Computed values

formula	space group	system	theory	mean atomic volume [Å³ per atom]	measured
monoclinic Ca2PdIr3Ge2P2	C2, No. 5	-	PBEsol	16.8	-
tetragonal Ba3Mg4La	P4/mmm, No. 123	-	PET-OMat-S (machine-learned potential)	38.7	-
orthorhombic PbSnZnSe3	Imm2, No. 44	-	SevenNet-0 (machine-learned potential)	25.7	-
trigonal Rh3Zn2As	P-3m1, No. 164	-	r2SCAN-L	13.9	-
Mg2PtPd3	Cmmm	+0.75% biaxial strain in the (001) plane	r2SCAN	15.5	-
hexagonal La2NiCuGe2	P-6m2, No. 187	-	PBEsol	21.0	-
rhombohedral AlGaMgO4	R3m, No. 160	-	MACE-MPA-0 (machine-learned potential)	10.6	-
orthorhombic Sn4SSeTe2	Cmmm, No. 65	pressure: 1 GPa	r2SCAN	28.8	-
CsRb3Gd4O8	R-3m	-	r2SCAN	18.1	-
tetragonal Sc4Pd3Zn	P4/mmm, No. 123	-	r2SCAN	18.0	-
rhombohedral CsRbBr2Cl4	R-3m, No. 166	-	HSE06	33.8	-
rhombohedral Sc2InSbO6	R3, No. 146	-	PBEsol	12.6	-
tetragonal IrPd5Si3	I-4m2, No. 119	-	HSE06	15.0	-
orthorhombic Fe3Co3Ni	Fmm2, No. 42	-	MACE-MPA-0 (machine-learned potential)	11.5	-
Ti2NbNi3Cu3Al3	Imm2	at 15 GPa	PET-MAD-S 1.6 (machine-learned potential)	12.0	-
orthorhombic In2B2As3Sb	Fmm2, No. 42	pressure: 0.5 GPa	PBEsol	21.2	-
hexagonal Nb3MoN4	P-6m2, No. 187	(0001)-plane biaxial strain: +1%	r2SCAN	10.7	-
TiNi6Ge	P4/mmm	-	PBEsol	11.1	-
B1 niobium monocarbide	-	(110)-plane biaxial strain: -1.6%	PBEsol	10.8	unstrained NbC (Fm-3m): volume = 11.16 Å³/atom (diffraction)
tetragonal CrAl3	I4/mmm, No. 139	-	mBEEF	14.6	-
rhombohedral BaMgAgGa	R3m, No. 160	pressure: 1.5 GPa	r2SCAN	27.3	-
SrMg5	P6/mmm	-	PBEsol	27.3	-
orthorhombic yttrium trihydride (YH3)	Pmmn, No. 59	-	HSE06	8.7	YH3 (P-3c1): volume = 9.57 Å³/atom (diffraction)
orthorhombic Na4Si3Ge	Pmm2, No. 25	(010)-plane biaxial strain: +0.5%	PBEsol	23.9	-